Computed values

Crystal & Space group & Case & Theory & Refractive index at 589 nm with excitons & lab value \\
\hline
magnesium orthogermanate & I-42d, #122 & +1.5% biaxial strain parallel to (001) & HSE06+BSE & 1.785 & unstrained Mg2GeO4 (Fd-3m): refractive index 1.769 (powder, at 589 nm, grain immersion in white light) \\
Ga2Ca2O5 & Ima2, #46 & - & G0W0+BSE & 1.877 & - \\
zinc orthosilicate-II & - & external pressure of 2.5 GPa & HSE06+BSE & 1.855 & Zn2SiO4 (willemite, R-3) at ambient pressure: refractive index 1.69 (at 589 nm) \\
CaSnCl4 & C2/m & +1.2% biaxial strain in the (100) plane & HSE06+BSE & 2.205 & - \\
SrHOI & P63mc & - & HSE06+BSE & 2.037 & - \\
In2BaO4 & P2_1/m, #11 & +1.6% biaxial strain parallel to (100) & HSE06+BSE & 2.101 & - \\
ZnBeSe2 & Cm, #8 & +1.6% axial strain in the [010] direction & HSE06+BSE & 2.753 & - \\
Ba2HfO4 & I4/mmm & at 15 GPa & HSE06+BSE & 2.164 & - \\
ZnCa2O3 & P-3m1, #164 & - & G0W0+BSE & 2.034 & - \\
Mg4Nb2O9 & P321 & P321 order with 8% unlike pairs & HSE06+BSE & 2.174 & - \\
rhombohedral BiAlO3 & R3c & +2% biaxial strain in the (10-10) plane, other dimensions held & G0W0+BSE & 2.454 & - \\
kyanite (Al2SiO5) & - & - & HSE06+BSE & 1.750 & refractive index 1.722 (kyanite, triclinic, at 589 nm, single value for biaxial crystal) \\
NbPbCaNaO6 & F-43m, #216 & cell parameters taken from NaSrPbNbO6 & HSE06+BSE & 2.249 & - \\
Sc3O4Br & P4/mmm, #123 & - & HSE06+BSE & 2.227 & - \\
GaAsO3 & R3m, #160 & - & HSE06+BSE & 2.101 & - \\
CdRbCl2Br & P4/mmm, #123 & - & HSE06+BSE & 2.024 & - \\